Crystal, Space group, System, Method, Theoretical electronic band gap [eV], measured
wurtzstannite CdCu₂GeS₄, -, [001] axis strained uniaxially by +1.6%, sX-LDA, 1.77, "unstrained CdCu2GeS4 (orthorhombic wurtzite-like, Pmn21): band gap 2.05 eV (quoted from earlier experiment)"
Fe₅Ni₄Pt₄, I4/m, under an applied pressure of 8 GPa, PBEsol+DMFT, 0.00, -
Be₂F₅K, C2, [001] axis strained uniaxially by -0.5%, HSE06, 9.49, -
AlPt₇, Fm-3m, in the unit cell of Hg₇Al, HSE06, 0.00, -
Fe₃Ga₃HfRh₃Ti₂, Imm2, -, r2SCAN, 0.00, -
As2S2Se, R3m, -0.5% biaxial strain in the (0001) plane, DD-RSH-CAM, 1.04, "unstrained As2S2Se (amorphous): optical gap 1.79 eV (298 K, glass; edge at 15% transmission, 0.178 cm thick (absorption about 8 cm-1), optical transmission)"
I₂Pb, -, "nanosheet, biaxially strained in plane by +1%", HSE06@PBE, 3.16, -
B₈HfNb₄Ta, C2/m, +2.25% (001) biaxial strain, rMS-RPBEl, 0.00, -
Al₂Pt₅Zn, Cmmm, in the unit cell of Ni₅ZnAl₂, r2SCAN, 0.00, -
CoPtTiZn, F-43m, in the unit cell of TiCoNiZn, PBEsol+DMFT, 0.00, -
O₂Ti, P4₂/mnm, in the unit cell of NbO₂, PBEsol, 2.03, "unstrained O2Ti (rutile, P42/mnm): band gap 3.0 eV (direct)"
CdHg₃S₄, Amm2, -, HSE06, 0.76, -
rocksalt OZn, Fm-3m, -, LDA, 1.27, "OZn (wurtzite, P63mc): band gap 3.37 eV (bulk)"
MgHg2ZnTe4, I-4, -, HSE06, 1.25, -
ReSTe, F-43m, -, HSE06, 0.54, -
BiMoN₃, Ama2, -, DD-r2SCANH, 1.20, -
Pb₃S₅SnZn, R3m, -, HSE06, 0.72, -
LiO₆Pb₂Ru, R3, -, HSE06, 0.00, -
HfTa₄W₅, P4/mmm, strained +1.2% in shear between [100] and [001], PBEsol, 0.00, -
O₈P₂Zn₃, P-1, [010] axis strained uniaxially by -2.25%, rev-vdW-DF2, 3.35, -
ZrNbSi2Bi2, P4mm, "+2.4% uniaxial strain along [001], other dimensions held", HSE06, 0.00, -
CuHgNaS₄Si, I-4, in the unit cell of CuAgHgSiS₄, PBEsol, 0.75, -
C₆H₈N₂O₃, C2/c, under an applied pressure of 3 GPa, HLE17, 3.53, -
BiLiO₂, P4/nmm, -, HSE06+D3, 1.72, -